Computed values

HSE06 run on Ge4STe3 (#6), +4.5% (010) biaxial strain (remark: doubtful: the cells may differ in a second way, such as a distortion that only some of them made, so their differences needn't come from the stated change) finished: computed smallest direct gap = 0.715 eV
r2SCAN run on BP (#187), +2% (0001) biaxial strain finished: computed smallest direct gap = 1.034 eV [lab value: BP (F-43m): smallest direct gap 4.25 eV (film, photo- and electroreflectance)]